First-principles data

| Formula | Space group | System | Theory | Remark | Result | lab value |
|---|---|---|---|---|---|---|
| ordered Sc<sub>0.6</sub>Ga<sub>0.4</sub>N | #119 | - | hybrid DFT (HSE06) | - | theoretical E<sub>gap</sub> 3.2 eV | - |
| CsInSe | P4/nmm | - | SevenNet-0 (machine-learned potential) | - | mean atomic volume 38 Å³/atom | - |
| AlAuC<sub>2</sub>V<sub>4</sub> | #187 | - | DFT-PBEsol | - | density of states N(E) averaged over approximately E<sub>F</sub> ± 0.2 eV 0.476 states/eV per atom; Voigt–Reuss–Hill shear modulus 121.4 GPa; polycrystalline Young's modulus (Hill) 303.0 GPa; C11 372.9 GPa; C12 108.5 GPa; C13 123.1 GPa | - |
| Nb8Re | I4/mmm | - | GFN1-xTB (tight binding) | - | mean atomic volume 18 Å³/atom | - |
| Fe<sub>2</sub>Mn<sub>3</sub>Ni<sub>2</sub>Pt | #160 | - | DFT-PBEsol | doubtful | density of states N(E) averaged over approximately E<sub>F</sub> ± 0.2 eV 1.242 states/eV per atom; spin polarization around the Fermi energy -10.81 %; highest spin moment of any atom 1.975 μ_B | - |
| Mn2AlZn | P4/mmm | - | DFT (r2SCAN) | - | C12 53.45 GPa; C13 66.97 GPa; C33 112.8 GPa; C44 102.0 GPa; highest spin moment of any atom 3.272 μ_B; Poisson's ratio from the Hill-averaged bulk and shear moduli 0.210 | - |
| RuFe2ZnC | P4/mmm | - | MACE-MPA-0 (machine-learned potential) | - | incompressibility 188 GPa | - |
| Ta2O5 | Pmmn | -1% uniaxial strain along [100] | DFT-PBEsol | - | cell length a 3.807 Å; b lattice parameter 13.09 Å; length of lattice vector c 3.868 Å; crystallographic density D<sub>x</sub> 7.615 g cm⁻³; average nearest-neighbor distance 1.928 Å; shortest Ta nearest-neighbour distance 1.903 Å | unstrained Ta2O5 (orthorhombic): density 8.27 g/cm³ |
| As<sub>2</sub>KSn<sub>2</sub> | #166 | - | PET-MAD-S 1.6 (machine-learned potential) | - | Voigt–Reuss–Hill shear modulus 18.14 GPa; polycrystalline Young's modulus (Hill) 46.69 GPa; C11 68.46 GPa; C12 32.43 GPa; C13 17.52 GPa; C33 60.41 GPa | - |
| Mo<sub>3</sub>Nb<sub>3</sub>Ni<sub>2</sub> | #99 | - | DFT (LDA) | - | density of states N(E) averaged over approximately E<sub>F</sub> ± 0.2 eV 0.922 states/eV per atom | - |
| AsB<sub>2</sub>P | #115 | - | DFT (r2SCAN) | - | C13 71.24 GPa; C33 325.2 GPa; C44 175.2 GPa; Poisson's ratio from the Hill-averaged bulk and shear moduli 0.128; H<sub>V</sub> (empirical estimate) 23.28 GPa; longitudinal sound speed in the polycrystalline material 9.294 km s⁻¹ | - |
| Ba<sub>2</sub>CaS<sub>3</sub> | #164 | in the unit cell of Ba<sub>2</sub>SrS<sub>3</sub> | PET-OMAD-S (machine-learned potential) | - | Voigt–Reuss–Hill shear modulus 24.45 GPa; polycrystalline Young's modulus (Hill) 60.43 GPa; C11 66.22 GPa; C12 22.02 GPa; C13 24.33 GPa; C33 69.48 GPa | - |
| pyrite-type O<sub>2</sub>Pb | - | [001] axis strained uniaxially by +1.5% | DFT (LDA) | - | strain energy per atom 1.197 meV per atom; axial stress under uniaxial loading (tensile positive) 1.986 GPa | - |
| Mg<sub>4</sub>Se<sub>2</sub>SnTe<sub>3</sub> | #160 | - | BEEF-vdW | doubtful: it includes the strain energy of another functional's geometry | formation enthalpy -0.8 eV/atom | - |
| CrGaIrRu | #160 | [1-100] axis strained uniaxially by -2% | hybrid DFT (HSE06) | doubtful: the result may have an error that comes from the set-up or the analysis | highest spin moment of any atom 2.624 μ_B | - |
| Sr3Hg2P4 | C2/m | on the lattice of Sr3Zn2P4 | PET-MAD-S 1.6 (machine-learned potential) | - | Voigt–Reuss–Hill shear modulus 36.55 GPa; polycrystalline Young's modulus (Hill) 93.52 GPa; Poisson's ratio from the Hill-averaged bulk and shear moduli 0.279; longitudinal sound speed in the polycrystalline material 4.329 km s⁻¹; v<sub>t</sub> (polycrystal) 2.396 km s⁻¹; Θ<sub>D</sub> (elastic) 280.1 K | - |
| Al4SiO8 | C2/m | - | DFT (LDA) | - | theoretical smallest direct gap 4.735 eV | Al4SiO8 (mullite, Pbam): band gap 7.7 eV (single crystal, 2:1-mullite) |
| Al<sub>2</sub>Co<sub>2</sub>Ni | #160 | - | DFT (LDA) | - | magnetic moment per atom 0.4 μB per atom | - |
| N<sub>2</sub>SSeTeY<sub>4</sub> | #2 | P-1 ordering, 60% unlike pairs | hybrid DFT (HSE06) | - | mean atomic volume 23 Å³/atom | - |
| Cu<sub>6</sub>NiRu | #123 | - | PET-OMat-S (machine-learned potential) | - | incompressibility 167 GPa | - |
| KNbO<sub>3</sub> | #221 | at p = 16 GPa | DFT-PBEsol | - | electron band mass 0.36 m₀ | - |
| Co<sub>4</sub>Ir<sub>3</sub>Ru | #8 | - | hybrid DFT (HSE06) | doubtful: it includes the strain energy of another functional's geometry | formation enthalpy 0.1 eV/atom | - |
| Re2Sn2S7Se | P3m1 | - | rVV10 | - | incompressibility 43 GPa | - |
| B<sub>12</sub>Np | #225 | - | DFT-PBEsol | doubtful | density of states N(E) averaged over approximately E<sub>F</sub> ± 0.4 eV 0.393 states/eV per atom; highest spin moment of any atom 2.675 μ_B | - |
| RhSc | #123 | - | PET-OMat-S (machine-learned potential) | - | mean atomic volume 17 Å³/atom | RhSc (Pm-3m): volume 16.45 Å³/atom (diffraction) |
| Kr | #166 | - | DD-r²SCANH | - | lowest photon energy hν with α ≥ 10 μm⁻¹ 12.33 eV; reflectance at 589 nm 2.319 %; 589 nm refractive index 1.359; extinction coefficient κ (λ = 589 nm) 0.000; 193 nm refractive index 1.402; extinction coefficient κ (λ = 193 nm) 0.000 | Kr (solid, Fm-3m): refractive index 1.346 (at 546.1 nm, solid at the triple point) |
| Co<sub>6</sub>NiPt | #25 | - | DFT (r2SCAN) | - | mean atomic volume 11 Å³/atom | - |
| ClO<sub>3</sub>RbU | #11 | [100] axis strained uniaxially by +2% | DFT (r2SCAN) | - | static dielectric constant κ 10 | - |
| Y4AuAl3 | Pmm2 | - | PET-OMat-S (machine-learned potential) | - | lowest zone-center optical phonon frequency (negative if imaginary) 47.10 cm⁻¹ | - |
| Mg<sub>2</sub>PbSeTe<sub>2</sub> | #156 | at p = 2 GPa | hybrid DFT (HSE06) | - | theoretical E<sub>gap</sub> 1.1 eV | - |
| ordered Hg<sub>0.5</sub>Zn<sub>0.5</sub>S | #186 | - | PET-OMat-S (machine-learned potential) | - | Voigt–Reuss–Hill shear modulus 22.68 GPa; polycrystalline Young's modulus (Hill) 60.09 GPa; C11 83.48 GPa; C12 43.02 GPa; C13 38.60 GPa; C33 108.6 GPa | - |
| AsIn | #187 | - | DFT-PBEsol | - | mean atomic volume 22 Å³/atom | AsIn (F-43m): volume 27.79 Å³/atom (diffraction) |